First-principles data

formula, space group, system, method, remark, result, experimental value
In3GaAs3Sb, Pm, "+1.5% uniaxial strain along [001], other dimensions held", SOGGA11, without LO-TO splitting, highest optical phonon frequency at Γ 237 cm⁻¹, -
NbTi5C6, P-3m1, +3% uniaxial strain along [0001], PET-MAD-S 1.6 (machine-learned potential), without LO-TO splitting, highest optical phonon frequency at Γ 690 cm⁻¹, -
rhombohedral caesium nitrate (CsNO3), "R32, #155", -, HSE, -, mean atomic volume 24 Å3/atom, CsNO3 (P31): volume 17.70 Å³/atom (diffraction)
tetragonal CaAg2Ge2, "I4/mmm, #139", "+2% uniaxial strain along [110], other dimensions held", PET-MAD-S 1.6 (machine-learned potential), without LO-TO splitting, highest optical phonon frequency at Γ 256 cm⁻¹, -
tetragonal ordered Cd0.25Zn0.75Se, "P-4m2, #115", -, r²SCAN, -, frequency of the lowest Γ-point optical mode (negative values denote imaginary frequencies) 44.89 cm⁻¹; average lattice thermal conductivity at 300 K 7.746 W m-1 K-1; in-plane (⊥ c) lattice thermal conductivity at 300 K 8.550 W m-1 K-1; phonon thermal conductivity along the c-axis at 300 K 6.139 W m-1 K-1; orientation-averaged phonon thermal conductivity at 300 K for isotopically pure material 7.998 W m-1 K-1, -
monoclinic Ta2VCN2, "Cm, #8", -, PBEsol+DMFT, -, largest paramagnetic-state d-shell local moment at long times 0.221 μB; max. d-shell μ_inst 1.703 μB; quasiparticle mass renormalisation 1.143, -
gamma-InSe, R3m, -, r2SCAN+D3(BJ), -, mean atomic volume 30 Å3/atom, -
orthorhombic ordered Cs0.5Rb1.5CuO2, "Amm2, #38", -, r²SCAN, without LO-TO splitting, highest optical phonon frequency at Γ 776 cm⁻¹, -
cubic TiVMoRu, "F-43m, #216", -, GGA-PBEsol, -, mean atomic volume 14 Å3/atom, -
tetragonal ordered BeZn0.5Hg0.5S2, "P-42m, #111", -, HSE, -, frequency of the lowest Γ-point optical mode (negative values denote imaginary frequencies) 68.81 cm⁻¹, -
Ta2MnRu, Fm-3m, -, r2SCAN+SOC, -, density of states N(E) averaged over approximately E_F ± 0.2 eV 0.739 states/eV per atom, -
monoclinic GaB3PAs3, "Cm, #8", -, LAK, -, directional harmonic mean hole mass ⟨1/m_h*⟩⁻¹ 0.245 m_0, -
hexagonal Ti2InN, "P6_3/mmc, #194", -, GGA-PBEsol, without LO-TO splitting, highest optical phonon frequency at Γ 598 cm⁻¹, -
SiC, P3m1, +1.5% biaxial strain in the (11-20) plane, BEEF-vdW, -, frequency of the lowest Γ-point optical mode (negative values denote imaginary frequencies) 164.9 cm⁻¹, -
Li2CdGeS3Se, Cm, -, HSE, -, frequency of the lowest Γ-point optical mode (negative values denote imaginary frequencies) 71.46 cm⁻¹, -
monoclinic Zr2CrMnFe2, "C2/m, #12", -, GGA-PBEsol, -, Zr2CrMn3–Zr2CrFe3 mixing energy (R-3m endmembers as reference) -2.166 meV atom⁻¹; Hill-averaged Poisson ratio 0.354; longitudinal acoustic velocity (polycrystalline average) 5.660 km s⁻¹; transverse sound velocity v_t of the polycrystalline aggregate 2.692 km s⁻¹; elastic-constant Debye temperature T_D 375.1 K, -
tetragonal HfTaNbC3, "I4mm, #107", -, LDA, -, mean atomic volume 11 Å3/atom, -
tetragonal ScAl5N6, "P-4m2, #115", "+1.6% biaxial strain in the (110) plane, other dimensions held", GW (G0W0 from r2SCAN), -, calculated min. direct gap 4.204 eV, -
cubic ZrMoV4, "F-43m, #216", -, HSE, -, mean atomic volume 15 Å3/atom, -
VMoC, P31m, -, PET-OMat-S (machine-learned potential), without LO-TO splitting, highest optical phonon frequency at Γ 671 cm⁻¹, -
SrIn2O4, Pnma, "-3% biaxial strain in the (010) plane, other dimensions held", r²SCAN, -, frequency of the lowest Γ-point optical mode (negative values denote imaginary frequencies) 80.08 cm⁻¹; mean electronic dielectric constant ε_∞ 4.123; orientationally averaged refractive index in the long-wavelength limit 2.031, -
cubic TiTaNb2, "Fm-3m, #225", -, LDA, -, frequency of the lowest Γ-point optical mode (negative values denote imaginary frequencies) 137.4 cm⁻¹, -
ZrSi2-type hafnium digermanide, -, +2% uniaxial strain along [001], rev-vdW-DF2, -, frequency of the lowest Γ-point optical mode (negative values denote imaginary frequencies) 61.23 cm⁻¹, -
monoclinic Sn6S2SeTe3, "C2/m, #12", -, GGA-PBEsol, -, incompressibility 52 GPa, -